Simulation summary

Within GGA-PBEsol, GaHfLiPt (F-43m) is found to have a cell volume per atom of 15.1 Å³/atom. Within TPSS, C3Si5 (P-4m2) (at 3 GPa) is found to have a cell volume per atom of 11.7 Å³/atom. ScPd6Sb (P4/mmm) (-1.2% biaxial strain in the (100) plane) was studied in r²SCAN, where its cell volume per atom equals 15.8 Å³/atom. Within GGA-PBEsol, Co3CuMo3 (R3m) (at 12 GPa) is found to have a cell volume per atom of 12.2 Å³/atom. When PbSe (Fm-3m) is measured, the volume is 28.71 Å³/atom (diffraction). Within GFN1-xTB (tight binding), PbSe (P63mc) (remark: doubtful: it relaxed to a cell whose proportions differ from the given one's by over 8%) is found to have a cell volume per atom of 29.1 Å³/atom. ordered Ba0.5Sr0.5MgIn3 (C222) (-4.5% biaxial strain in the (001) plane) was studied in r²SCAN, where its cell volume per atom equals 27.1 Å³/atom. AuPb2Pt (P-3m1) was studied in rMS-RPBEl, where its cell volume per atom equals 23.8 Å³/atom. Ni4Pt5Ti (P4/mmm) was studied in PET-OMat-S (machine-learned potential), where its cell volume per atom equals 13.7 Å³/atom. Se4SnZr (Imm2) was studied in optPBE-vdW, where its cell volume per atom equals 27.7 Å³/atom. Within rev-vdW-DF2, F2O2Pd (P-1) is found to have a cell volume per atom of 12.8 Å³/atom. Within DFT-LDA, Li2S4W (I-42m) is found to have a cell volume per atom of 22.2 Å³/atom. Within MS1, CoNi (R-3m) is found to have a cell volume per atom of 10.5 Å³/atom. Al5PtTi4 (P4/m) (+1.2% uniaxial strain along [001]) was studied in SevenNet-l3i5 (machine-learned potential) (remark: doubtful: it relaxed to a cell whose proportions differ from the given one's by over 8%), where its cell volume per atom equals 15.8 Å³/atom. Within r²SCAN, As2FeY6 (P-62m) (remark: doubtful) is found to have a cell volume per atom of 25.1 Å³/atom. FeGa4 (P4/mmm) was studied in MS1 (remark: doubtful), where its cell volume per atom equals 16.7 Å³/atom. Within GGA-PBEsol, NaAuSe (Cmcm) (remark: doubtful: it relaxed to a cell whose proportions differ from the given one's by over 8%) is found to have a cell volume per atom of 24.1 Å³/atom.